Computed values

ordered AlTe0.25Se0.25S0.5 (No. 156) / PBE0@PBE / theoretical E_gap 1.56 eV
LuYO3 (No. 156) / revTPSS / mh* (harmonic average over directions) 0.798 m_e
MgPbSSe (R3m) / DFT (PBE) / elastic tensor component C13 39.47 GPa / elastic tensor component C33 95.77 GPa / elastic tensor component C44 35.66 GPa / Poisson's ratio (Voigt–Reuss–Hill average) 0.276 / polycrystalline longitudinal sound velocity 4.020 km s⁻¹ / vt (polycrystal) 2.236 km s⁻¹
AlGa2P3 (No. 119) / GFN1-xTB (tight binding) / B0 69 GPa
Ge3HfO8 (P2/m) / DFT (PBEsol) / mean Hf-site bond distance (CN = 6) 2.045 Å
Ni4TbSi (No. 65) / DFT (PBE) / theoretical E_gap 0.00 eV
CoCr4Li5O10 (No. 166) / r2SCAN meta-GGA / largest on-site spin moment 2.880 Bohr magnetons
B2 AlRh (No. 221) / DFT (PBE) (remark: doubtful) / average vF 5.059 10⁵ m/s
NiPtCo (No. 156), [11-20] axis strained uniaxially by +0.75% / DFT (PBEsol) / volume per atom 12.3 Å^3/atom
CrTaNbC3 (I4mm) / SevenNet-l3i5 (machine-learned potential) / B0 307 GPa
TiSn3S7Se (P3m1), -1.5% uniaxial strain along [11-20] / rev-vdW-DF2 / volume per atom 22.4 Å^3/atom
ordered Ge0.25Si0.75 (No. 10) / DFT (PBE) (remark: doubtful: the gap is so narrow that the bands may be inverted) / mh* (harmonic average over directions) 0.203 m_e
epsilon-CoSi, (001) biaxial strain, ε = -1% / PET-MAD-S 1.6 (machine-learned potential) / strain energy 2.640 meV per atom / average in-plane stress (σxx + σyy)/2 (tensile > 0) -4.168 GPa
Nb6TaC7 (No. 166) / DFT (PBE) / cell length a 3.170 Å / unit cell dimension c 54.39 Å / ρ 8.657 g/cm³ / mean nearest-neighbour (NN) spacing 2.239 Å / minimum first-shell coordination distance d_min of Ta 2.231 Å / longest Ta–neighbour distance in the first coordination sphere 2.231 Å
Hf4C3N (No. 166), (11-20) biaxial strain, ε = -1.2% / DFT (PBEsol) / electronic density of states near the Fermi level (within about 0.2 eV) 0.148 states/eV per atom / strain energy 6.594 meV per atom / average in-plane stress (σxx + σyy)/2 (tensile > 0) -7.397 GPa
Al4Ga8PdGd2 (No. 125) / PBE+U / magnetic moment per atom 0.00 Bohr magnetons per atom
InP (No. 194) / GFN1-xTB (tight binding) / B0 92 GPa [experiment: InP (F-43m): bulk modulus 72.5 GPa]
beta-GaSe (No. 194) / DFT-LDA / volume per atom 23.6 Å^3/atom [experiment: volume 24.13 Å³/atom (diffraction)]
HfNbTi2Si4 (Pmmm), at 5 GPa / DFT (PBE) / electronic density of states near the Fermi level (within about 0.2 eV) 0.552 states/eV per atom
C15 V2Zr (No. 227) / AM05 / volume per atom 16.0 Å^3/atom [experiment: volume 17.09 Å³/atom (diffraction)]
Mo6SbS8 (No. 148), (0001) biaxial strain, ε = +4.5% / DFT (PBEsol) / electronic density of states near the Fermi level (within about 0.4 eV) 0.490 states/eV per atom / strain energy 29.26 meV per atom / average in-plane stress (σxx + σyy)/2 (tensile > 0) 5.253 GPa
Zn2CdSSe2 (No. 8), [100] axis strained uniaxially by -1% / Stillinger-Weber (force field) / volume per atom 23.3 Å^3/atom
Na3SbS3 (No. 161) / PET-OMat-S+D3(BJ) (machine-learned potential) / modulus of rigidity (Hill average) 17.64 GPa / E_VRH 43.93 GPa / elastic tensor component C11 61.39 GPa / elastic tensor component C12 21.88 GPa / elastic tensor component C13 19.05 GPa / elastic tensor component C33 31.46 GPa
ZrCoP2 (No. 129) / DFT (PBE) / ΔEf -0.98 eV/atom
CdZnO2 (P4/mmm) / rev-vdW-DF2 / ΔEf -1.08 eV/atom
ordered InTe0.5S0.5 (No. 40) / DFT-LDA / longest In–neighbour distance in the first coordination sphere 4.181 Å
rhombohedral TiBaO3 (No. 160) / DFT (PBE) / ΔEf -3.07 eV/atom [experiment: TiBaO3 (P4mm): formation enthalpy -1660 kJ/mol, or -3.441 eV/atom (298 K, Barin's thermochemical tables)]
CdZn4S5 (P3m1) / DFT (PBEsol) / volume per atom 20.3 Å^3/atom
ReMoTe4 (No. 187), at 1 GPa / rVV10 / N(EF) 0.656 states/eV per atom / degree of spin polarisation around EF 33.01 % / largest on-site spin moment 0.423 Bohr magnetons
ordered Ga0.75Al0.25P (No. 156), [0001] axis strained uniaxially by -2% / DFT (PBEsol) / average lateral strain 0.380 %
CuNa2P (No. 63), [100] axis strained uniaxially by -1.2% / BLYP+D3 / electron band mass 0.26 m_e
Pb2TiTaO6 (P4/mmm), +0.5% uniaxial strain along [100] / DFT-LDA / electronic density of states near the Fermi level (within about 0.2 eV) 0.295 states/eV per atom